DFT results

orthorhombic W-Mo-Ru-Co compound WMoRu5Co (#38)
functional: HSE06
mean density of states in a window of roughly ±0.4 eV centred on E_F: 0.585 states/eV per atom

rock-salt tin telluride(11-20) surface, 8.9 Å thick film
functional: vdW-DF2
EA: 4.3 eV
expt.: SnTe (Fm-3m): electron affinity = 4.2 eV (8e+20 carriers per cm³, from Al-Al2O3-SnTe junction, tunnelling)

rhombohedral Cl1 H1 Lu1 (#166), 2D sheet, N = 3 layers
functional: r2SCAN+D3(BJ)
cleaving energy: 0.3 J m⁻²

cubic Mg-Ni-Al compound MgNi2Al(110) surface (#225), 4.1 Å thick film
functional: mBEEF
mean density of states in a window of roughly ±0.2 eV centred on E_F: 0.596 states/eV per atom

tetragonal Hf-Nb-Ag compound HfNbAg (#129)
functional: HSE06
mean density of states in a window of roughly ±0.2 eV centred on E_F: 0.635 states/eV per atom

orthorhombic Ru-Ni compound Ru2Ni (#63), Ni-site Au (Au(Ni)), sublattice concentration 1/12
functional: PBEsol
substitution energy E_sub: 1.3 eV

orthorhombic lanthanum gold sulfide (LaAuS2) (#57), S-site As (As(S)) (5-fold site), sublattice concentration 1/16
functional: r2SCAN0
remark: doubtful
calculated widest DOS gap near the Fermi level E_F: 1.426 eV

BaGaSbF (P4/nmm), neutral F vacancy, 32-atom cell
functional: rev-vdW-DF2
mean density of states in a window of roughly ±0.4 eV centred on E_F: 0.247 states/eV per atom

Sc-Ni-Al compound ScNiAl2, film, in (001) orientation,, thickness ≈ 13 Å
functional: SCAN+rVV10
E_vac − E_F: 4.1 eV

trigonal Rh-Co compound RhCo(10-10) surface (#164), 4.5 Å thick film
functional: PBEsol+DMFT
long-time d-shell moment in the paramagnet (maximum over sites): 1.415 μ_B
largest instantaneous d-shell magnetic moment: 1.829 μ_B
mass enhancement m*/m: 2.623

orthorhombic Ag2 As1 Se3(010) surface (#44), 12.0 Å thick film
functional: SG4
remark: doubtful: it includes the strain energy of another functional's geometry
surface energy: 0.2 J m⁻²

CsCl-type ScZn
functional: r²SCAN
ΔE_f: -0.4 eV per atom
expt.: formation enthalpy = -0.4301 eV/atom (298 K, high-temperature direct synthesis calorimetry)